## fluorite-type SrCl2
PBEsol+D3(BJ) results
remark: without LO-TO splitting
highest zone-center phonon: 191 cm⁻¹

## Ca4SeTe3 (Cmmm)
r2SCAN meta-GGA results
remark: without LO-TO splitting
highest zone-center phonon: 241 cm⁻¹

## MnNi5 (P-6m2)
PET-OMat-S (machine-learned potential) results
remark: without LO-TO splitting
highest zone-center phonon: 296 cm⁻¹

## AuGeSb (P213)
r2SCAN meta-GGA results
remark: without LO-TO splitting
highest zone-center phonon: 201 cm⁻¹

## Ag4Zn2Al (I4/mmm)
DFT (PBEsol) results
remark: without LO-TO splitting
highest zone-center phonon: 273 cm⁻¹

## CrB4 (Immm), +1.6% uniaxial strain along [100]
MACE-MPA-0 (machine-learned potential) results
remark: without LO-TO splitting
highest zone-center phonon: 876 cm⁻¹

## AlB2-type CaSi2 (P6/mmm), pressurized to 2.5 GPa
HSE06 hybrid DFT results
remark: without LO-TO splitting
highest zone-center phonon: 465 cm⁻¹
measured: CaSi2 (layered Zintl phase, R-3m) at ambient pressure: highest zone-centre phonon = 415 cm⁻¹ (powder, Raman spectroscopy)

## MoTaSe4 (P-6m2), lattice parameters set to MoVSe4 values
r2SCAN+D3(BJ) results
remark: without LO-TO splitting
highest zone-center phonon: 351 cm⁻¹